DFT results

Within DFT (r2SCAN), Zr3NiO (space group Cmcm) (+1.5% biaxial strain in the (010) plane, other dimensions held) is found to have a calculated band gap of 0.00 eV.

Within DFT (r2SCAN), AlSn2GeC3N (space group #6) is found to have a calculated band gap of 1.83 eV.

When unstrained Au (Fm-3m) is measured, the band gap is 0 eV (a metal, no gap). gold (Au) (space group #225) ((111) biaxial strain, ε = +3%) was studied in DFT-PBEsol, where its calculated band gap equals 0.00 eV.

Within DSH+SOC, Ba2AuO2Cl (space group #166) ((11-20) biaxial strain, ε = +2%) is found to have a calculated band gap of 5.00 eV.

Experiment gives SnSSe (alloy, P-3m1) a band gap of 1.59 eV (nanostructure, diffuse reflectance). SnSSe (space group #164) was studied in rVV10, where its calculated band gap equals 0.53 eV.

MgAl2Se4 (space group #121) was studied in DFT-PBEsol, where its calculated band gap equals 2.02 eV.

Within DFT (r2SCAN), InAl5N4P2 (space group #156) is found to have a calculated band gap of 0.00 eV.

C4O6 (space group #14) (external pressure of 4 GPa) was studied in HISS, where its calculated band gap equals 5.94 eV.

Within hybrid DFT (HSE06), TaNbN2 (space group P-6) (on the lattice of TaWN2) is found to have a calculated band gap of 0.00 eV.

Within vdW-DF-C09, NiSnF6 (space group #148) (uniaxially strained by -1% along [0001]) (remark: doubtful: it relaxed to a cell whose proportions differ from the given one's by over 8%) is found to have a calculated band gap of 1.26 eV.

Measurements on Lu2Si2O7 (C2/m) find an optical gap of 7.15 eV (10 K, exciton peak in synchrotron VUV luminescence excitation). Within r²SCAN0+SOC, lutetium pyrosilicate (Lu2Si2O7) (space group #227) is found to have a calculated band gap of 8.14 eV.

ordered Cd0.8Hg0.2S (space group #119) was studied in HISS, where its calculated band gap equals 2.13 eV.

CoPdAgIn (space group #47) (+4.5% shear deformation between [001] and [010]) was studied in HISS, where its calculated band gap equals 0.00 eV.

Measurements on AlAs (phase not stated) find a band gap of 2.2 eV (at 0 or 4 K). wurtzite aluminum arsenide (space group #186) was studied in GW (G0W0 from r²SCAN), where its calculated band gap equals 2.57 eV.

Hg2Zn3S4Se (space group Imm2) (on the lattice of Cd2Zn3S4Se) was studied in DD-RSH-CAM, where its calculated band gap equals 1.84 eV.

Within r²SCAN+D3(BJ), KMgZnBO3Br2 (space group #146) is found to have a calculated band gap of 4.81 eV.